DFT results

Crystal  Space group  Case  Functional  Remark  Result  measured
C<sub>2</sub>H<sub>6</sub>Zn  P2<sub>1</sub>/c  pressurized to 8 GPa  HSE12  -  calculated lowest direct bandgap 6.029 eV; directionally averaged hole effective mass (harmonic mean) 1.301 mₑ  -
C<sub>10</sub>H<sub>4</sub>F<sub>2</sub>O<sub>2</sub>S  Pnma  pressurized to 1.5 GPa  DD-PBE0  -  calculated lowest direct bandgap 5.992 eV  -
MoOBrCl<sub>3</sub>  P1  -  r2SCAN0  -  calculated lowest direct bandgap 2.556 eV  -
Pb<sub>5</sub>S<sub>2</sub>Se<sub>2</sub>Te  C2/m  -  DFT-r2SCAN  -  calculated lowest direct bandgap 0.765 eV  -
RbYbSe<sub>2</sub>  P6<sub>3</sub>/mmc  -  DFT-PBEsol  4f levels left out  calculated lowest direct bandgap 2.654 eV  -
gamma-bismuth stannate  -  ε<sub>biax</sub> = -1% in the (110) plane  DD-r2SCANH  -  calculated lowest direct bandgap 4.645 eV  -
NbNO<sub>2</sub>F<sub>6</sub>  C2/m  pressurized to 0.5 GPa  rev-vdW-DF2  -  calculated lowest direct bandgap 3.561 eV  -
stannite-type copper zinc germanium selenide  -  (110) plane strained biaxially by +2.25%, remaining dimensions unchanged  DFT-HSE06  -  calculated lowest direct bandgap 0.720 eV; strain-induced change in total energy 10.10 meV/atom; mean in-plane stress σ<sub>∥</sub> (positive = tensile) 3.154 GPa  unstrained Cu2ZnGeSe4 (I-4): band gap 1.38 eV (powder, diffuse reflectance)
AgCdGaTe<sub>2</sub>Se  Cc  ε<sub>biax</sub> = -3% in the (100) plane  DFT-HSE06  -  calculated lowest direct bandgap 0.990 eV; strain-induced change in total energy 14.73 meV/atom; mean in-plane stress σ<sub>∥</sub> (positive = tensile) -2.517 GPa  -
Ba<sub>2</sub>Sc<sub>2</sub>O<sub>5</sub>  P4/mmm  -  MS2  -  calculated lowest direct bandgap 1.686 eV  -
NaCaLaBr6  P3  -  DFT-HSE06  -  calculated lowest direct bandgap 5.114 eV  -
Pb3ZnTaNbO9  P3m1  -  GW (G0W0 from r2SCAN)  doubtful: the step to a band edge, which was taken from another method's bands, may not hold here  calculated lowest direct bandgap 4.419 eV  -